1. olivine LiFePO4, +1% biaxial strain in the (001) plane: DFT (PBEsol) cell parameter a 10.33 Å, lattice constant b 6.024 Å, c-axis length 4.651 Å, mass per unit volume 3.620 g/cm3, mean NN distance 1.699 Å, minimum distance from Li to its nearest neighbors 2.088 Å [measured: LiFePO4 (Pnma): a = 10.332, b = 6.01, c = 4.692 Å (diffraction, on the paper's own axes); unstrained LiFePO4 (triphyline, Pnma): density 3.58 g/cm³ (Fe end member, specific gravity)]
2. Ga2Al2GeO8 [Cm], -2% uniaxial strain along [001]: DFT (PBEsol) cell parameter a 11.96 Å, lattice constant b 2.980 Å, c-axis length 9.111 Å, mass per unit volume 4.848 g/cm3, mean NN distance 1.825 Å, minimum distance from O to its nearest neighbors 1.765 Å
3. Ni2GeSi [Pmc21], -1% biaxial strain in the (100) plane: DFT (PBE) cell parameter a 3.489 Å, lattice constant b 5.678 Å, c-axis length 5.202 Å, mass per unit volume 7.029 g/cm3, mean NN distance 2.313 Å, minimum distance from Si to its nearest neighbors 2.286 Å
4. Co2PdNi [Cmmm]: DFT (PBEsol) cell parameter a 5.014 Å, lattice constant b 7.282 Å, c-axis length 2.543 Å, mass per unit volume 10.12 g/cm3, mean NN distance 2.507 Å
5. CaNi4O7 [C2/c]: PBE+U cell parameter a 13.50 Å, lattice constant b 9.600 Å, c-axis length 5.235 Å, angle β between the conventional lattice vectors a and c 111.5 degrees
6. ordered Ta0.5Nb0.5Ru [P4/mmm], -1.6% biaxial strain in the (001) plane: DFT (PBEsol) cell parameter a 2.983 Å, c-axis length 6.913 Å, mass per unit volume 12.85 g/cm3, mean NN distance 2.693 Å, minimum distance from Ru to its nearest neighbors 2.659 Å, longest center-to-vertex distance in the Ru coordination polyhedron 3.237 Å
7. tetragonal ZrOS [P4/nmm], +1% uniaxial strain along [110]: DFT (PBEsol) cell parameter a 3.583 Å, c-axis length 6.311 Å, mass per unit volume 5.709 g/cm3, mean NN distance 2.357 Å, minimum distance from S to its nearest neighbors 2.712 Å, longest center-to-vertex distance in the S coordination polyhedron 3.008 Å [measured: unstrained ZrOS (phase not stated): density 4.87 g/cm³]
8. Sn2Ge2SeSTe2 [Pm]: rev-vdW-DF2 cell parameter a 4.790 Å, lattice constant b 4.089 Å, c-axis length 11.30 Å, mass per unit volume 5.620 g/cm3, mean NN distance 2.681 Å, angle β between the conventional lattice vectors a and c 90.25 degrees
9. MnP-type CrP, -3% biaxial strain in the (100) plane: DFT (PBE) cell parameter a 5.456 Å, lattice constant b 2.971 Å, c-axis length 5.764 Å, mass per unit volume 5.898 g/cm3, mean NN distance 2.300 Å, minimum distance from Cr to its nearest neighbors 2.300 Å [measured: CrP (Pnma): a = 5.36, b = 3.11, c = 6.02 Å (on the paper's own axes); unstrained CrP (Pnma): density 5.49 g/cm³ (theoretical density)]
10. Cr2Te3 [R-3]: DFT-LDA cell parameter a 6.641 Å, c-axis length 17.10 Å, mass per unit volume 7.424 g/cm3, mean NN distance 2.646 Å, minimum distance from Te to its nearest neighbors 2.640 Å, longest center-to-vertex distance in the Te coordination polyhedron 2.666 Å [measured: Cr2Te3 (P-31c): density 7 g/cm³]
11. AlB2P2Sb [P3m1], at 5 GPa: DFT (PBE) cell parameter a 3.560 Å, c-axis length 8.896 Å, mass per unit volume 3.952 g/cm3, mean NN distance 2.104 Å, minimum distance from P to its nearest neighbors 1.943 Å, longest center-to-vertex distance in the P coordination polyhedron 2.351 Å
12. VHf2NbC4 [Pmmm], -2% biaxial strain in the (001) plane: r2SCAN meta-GGA cell parameter a 3.118 Å, lattice constant b 4.389 Å, c-axis length 6.423 Å, mass per unit volume 10.37 g/cm3, mean NN distance 2.195 Å, minimum distance from V to its nearest neighbors 2.195 Å